DFT results

## Sr2VReO6 [Fm-3m]
r2SCAN results
volume: 12.0 Å³ per atom

## lacunar spinel GaTa₄Se₈
r2SCAN results
volume: 21.9 Å³ per atom
experimental value: volume 21.37 Å³/atom (293 K, diffraction)